Calculated properties

Task: estimate the r2SCAN result for tetragonal Al2NiRh3 (P4/mmm).
Answer: volume 13.0 Å3/atom

Task: estimate the HSE06 result for rhombohedral Zn4MgSe3Te2 (R3m) ((0001) in-plane biaxial strain of +2%, no out-of-plane cell relaxation) (remark: without LO-TO splitting).
Answer: highest phonon wavenumber at q = 0 (without LO–TO splitting) 296 cm⁻¹

Q: What does r2SCAN give for tetragonal AlZn2AgTe4 (I-42m)?
A: The lowest ω_opt(Γ) (< 0 if imaginary) is 43.68 cm⁻¹, the lattice thermal conductivity at 300 K, averaged over x, y and z is 4.668 W m⁻¹ K⁻¹, the phonon thermal conductivity perpendicular to the c-axis at 300 K is 4.765 W m⁻¹ K⁻¹, the c-axis phonon thermal conductivity κph at T = 300 K is 4.474 W m⁻¹ K⁻¹ and the average κL at 300 K (isotopically pure) is 4.729 W m⁻¹ K⁻¹.

Task: estimate the HSE06 result for orthorhombic Hf2CaSrO6 (Imm2) (remark: without LO-TO splitting).
Answer: highest phonon wavenumber at q = 0 (without LO–TO splitting) 820 cm⁻¹

Q: What does PBEsol give for tetragonal Ti2Ta2GeSi (P4mm) (strained +2.25% in shear between [110] and [001])?
A: The density of states N(E) averaged over approximately EF ± 0.2 eV is 0.555 states/eV per atom, the energy relative to the unstrained structure is 1.999 meV per atom and the shearing stress is 1.863 GPa.

Q: What does SevenNet-0 (machine-learned potential) give for Heusler AlCo2Ta (-1.5% biaxial strain parallel to (001)) (remark: without LO-TO splitting)?
A: The highest phonon wavenumber at q = 0 (without LO–TO splitting) is 233 cm⁻¹.

Task: estimate the EAM (force field) result for tetragonal AlAg2 (I4/mmm) (remark: doubtful: it relaxed to a cell whose proportions differ from the given one's by over 8%).
Answer: volume 17.5 Å3/atom

Task: estimate the PBEsol result for Lu2C3N6 (R32) (+2.25% biaxial strain in the (10-10) plane, other dimensions held).
Answer: energy relative to the unstrained structure 12.76 meV per atom and mean in-plane stress σ∥ (positive = tensile) 5.815 GPa

Task: estimate the HSE06 result for hexagonal AlZn3 (P63/mmc) (remark: doubtful: it includes the strain energy of another functional's geometry).
Answer: heat of formation 0.08 eV atom⁻¹

Task: estimate the PET-MAD-S 1.6 (machine-learned potential) result for trigonal Zn2MgSrGe2 (P-3m1).
Answer: bulk modulus B0 51 GPa

Q: What does PBEsol give for trigonal ordered ZnS0.5Se0.5 (P3m1) (uniaxial strain ∥ [0001]: +1.5%)?
A: The volume is 20.9 Å3/atom.

Task: estimate the r²SCAN+rVV10 result for tetragonal Mn4Mg4Si3Ge (I4mm) (uniaxial strain ∥ [110]: +0.5%) (remark: not the ground state).
Answer: net magnetization 0.82 μB per atom

Q: What does vdW-DF-cx give for 1T-titanium disulfide (strained +3.6% in shear between [1-100] and [11-20])?
A: The lowest ω_opt(Γ) (< 0 if imaginary) is 164.7 cm⁻¹.

Q: What does TM give for cubic Fe4RuHf (F-43m)?
A: The density of states N(E) averaged over approximately EF ± 0.2 eV is 0.950 states/eV per atom, the spin polarization near the Fermi level is -11.79 % and the highest spin moment of any atom is 2.099 μB.

Task: estimate the HSE06 result for monoclinic ordered Zr0.25Ti0.75Si (Cm).
Answer: volume 15.4 Å3/atom

Task: estimate the HSE06 result for NbV5Ir2 (P-4m2).
Answer: calculated E_gap 0.00 eV

Task: estimate the r2SCAN result for orthorhombic PdZr2Si2 (Immm).
Answer: resistivity ρ at 300 K 20.4 μΩ-cm

Task: estimate the rev-vdW-DF2 result for tetragonal CuAgPt2 (P4mm).
Answer: volume 15.1 Å3/atom

Q: What does EAM (force field) give for tetragonal NiCu5Pt2 (I4/mmm) (-2% biaxial strain parallel to (100)) (remark: without LO-TO splitting)?
A: The highest phonon wavenumber at q = 0 (without LO–TO splitting) is 302 cm⁻¹.

Q: What does r2SCAN give for MgWO4 (Cmcm)?
A: The polycrystalline shear wave velocity is 2.806 km/s and the θD from elastic constants is 391.4 K.

Q: What does r2SCAN give for zinc blende aluminum nitride (uniaxial strain ∥ [110]: -3%)?
A: The static dielectric constant is 7.9.
As measured, AlN (F-43m) has a static permittivity of 8.07 (film, from the ellipsometric dielectric function).

Q: What does rVV10 give for trigonal PtSnTiSe6 (P3m1) (+3.6% biaxial strain parallel to (0001)) (remark: without LO-TO splitting)?
A: The highest phonon wavenumber at q = 0 (without LO–TO splitting) is 225 cm⁻¹.

Task: estimate the r2SCAN result for rhombohedral ordered In0.4Al0.6N (R3m) ((0001) in-plane biaxial strain of +2%, no out-of-plane cell relaxation).
Answer: static dielectric constant 10.4

Task: estimate the HSE06 result for triclinic ZnMgSi2Sb3P (P1) (uniaxially strained by +1.6% along [001], zero transverse strain).
Answer: lowest ω_opt(Γ) (< 0 if imaginary) 63.89 cm⁻¹

Task: estimate the WC result for trigonal LuBaO6Cl (P312) (remark: without LO-TO splitting).
Answer: highest phonon wavenumber at q = 0 (without LO–TO splitting) 638 cm⁻¹

Task: estimate the HSE12 result for tetragonal Ni2PtSc (P4/mmm) (under 10 GPa pressure).
Answer: net magnetization 0.26 μB per atom

Q: What does PBEsol give for cubic Pt3Mo (Pm-3m)?
A: The lowest ω_opt(Γ) (< 0 if imaginary) is 112.1 cm⁻¹.

Task: estimate the SevenNet-0 (machine-learned potential) result for tetragonal Ca3PIBr2 (P4/mmm).
Answer: VRH shear modulus G 19.95 GPa, Hill-averaged Young's modulus 51.54 GPa, C11 88.14 GPa, C12 14.43 GPa, C13 18.49 GPa and C33 92.00 GPa

Q: What does MACE-MPA-0 (machine-learned potential) give for BaMg2O3 (Immm) (-0.75% biaxial strain in the (010) plane)?
A: The volume is 13.5 Å3/atom.

Q: What does HSE06 give for CsGeSbI6 (P312) (at 3 GPa)?
A: The volume is 41.2 Å3/atom.

Q: What does r²SCAN+D4 give for triclinic HHgCl3 (P-1)?
A: The heat of formation is -0.73 eV atom⁻¹.

Task: estimate the r2SCAN result for orthorhombic Nb2ScB4 (Immm).
Answer: electron-phonon interaction constant lambda 0.234 and average distance an electron travels between collisions at 300 K 15.44 nm